At the r²SCAN with spin–orbit coupling level, electron carriers in orthorhombic Ba1 Mg5 Si3 (space group Cmcm) (remark: The undoped crystal's own electrons and holes change the coefficient by 10 μV/K or more up to 10¹⁹ per cm³ at 300 K, up to 10²⁰ at 600 K and up to 10²⁰ at 900 K, and the second set's often at heavier doping and lower temperature too. Those values, of which some even have their sign reversed, hang on the overlap, and on giving electrons and holes the same relaxation time. r2SCAN can close a real gap. HSE06 gives these bands a gap of 0.07 eV) shows a maximum power factor divided by relaxation time at 300 K with a Seebeck coefficient magnitude of at least 100 μV/K of 9.2 ×10¹⁰ W/(m K² s) and a maximum power factor divided by relaxation time at 900 K with a Seebeck coefficient magnitude of at least 100 μV/K of 40 ×10¹⁰ W/(m K² s). At the r²SCAN+U level, monoclinic Fe1 K3 O3 (space group C2/m) (at 300 K) shows a phonon frequency at which cumulative κ_lat reaches 50% of the total of 48 cm⁻¹ and a phonon frequency at which cumulative κ_lat reaches 90% of the total of 238 cm⁻¹. According to r²SCAN with spin–orbit coupling, electron carriers in orthorhombic Ag5 F2 O4 V1 (space group Amm2) (remark: The undoped crystal's own electrons and holes change the coefficient by 10 μV/K or more up to 10¹⁸ per cm³ at 900 K, and the second set's often at heavier doping and lower temperature too. Those values hang on the gap, and on giving electrons and holes the same relaxation time. r2SCAN usually makes a gap too narrow. HSE06 gives these bands a gap of 1.97 eV) has a peak relaxation-time-normalized power factor at 300 K of 5.8 ×10¹⁰ W/(m K² s), a peak relaxation-time-normalized power factor at 600 K of 16 ×10¹⁰ W/(m K² s) and a peak relaxation-time-normalized power factor at 900 K of 27 ×10¹⁰ W/(m K² s). At the DFT (r2SCAN) level, tetragonal Bi1 Li1 O4 Pd2 (space group P4/nmm) shows an atomic volume of 13.0 Å^3/atom. As measured, Bi1 Li1 O4 Pd2 (P4/nmm) has a volume of 13.00 Å³/atom (diffraction). According to DFT (r2SCAN), monoclinic K1 Li1 O2 Zn1 (space group C2/m) has a wavenumber of the most intense infrared band of 445 cm⁻¹, an integrated intensity of the strongest infrared absorption band of 451 km/mol, a sum of IR intensities of 2040 km/mol and a maximum polar LO phonon wavenumber of 648 cm⁻¹. According to DFT (r2SCAN), Sr2CaO3 (space group P-3m1) has an RMS displacement per Cartesian direction of O atoms at 0 K of 6.0 pm, an RMS displacement per Cartesian direction of O atoms at 300 K of 8.4 pm, an RMS displacement per Cartesian direction of Ca atoms at 0 K of 4.7 pm, an RMS displacement per Cartesian direction of Ca atoms at 300 K of 7.9 pm, an RMS displacement per Cartesian direction of Sr atoms at 0 K of 3.8 pm and an RMS displacement per Cartesian direction of Sr atoms at 300 K of 7.4 pm. According to HSE06 with spin–orbit coupling, electron carriers in TlI-type TlBr has a thermopower at 900 K for a doping level of 1e+18 cm⁻³ of -602 μV/K, a thermopower at 900 K for a doping level of 1e+19 cm⁻³ of -405 μV/K, a thermopower at 900 K for a doping level of 1e+20 cm⁻³ of -215 μV/K and a thermopower at 900 K for a doping level of 1e+21 cm⁻³ of -76 μV/K. At the r²SCAN+rVV10 level, Ag2CuVTe4 (space group P-42m) shows a first-neighbor distance r(Cu–Te) of 2.52 Å, a first-neighbor distance r(V–Te) of 2.60 Å and a first-neighbor distance r(Ag–Te) of 2.71 Å.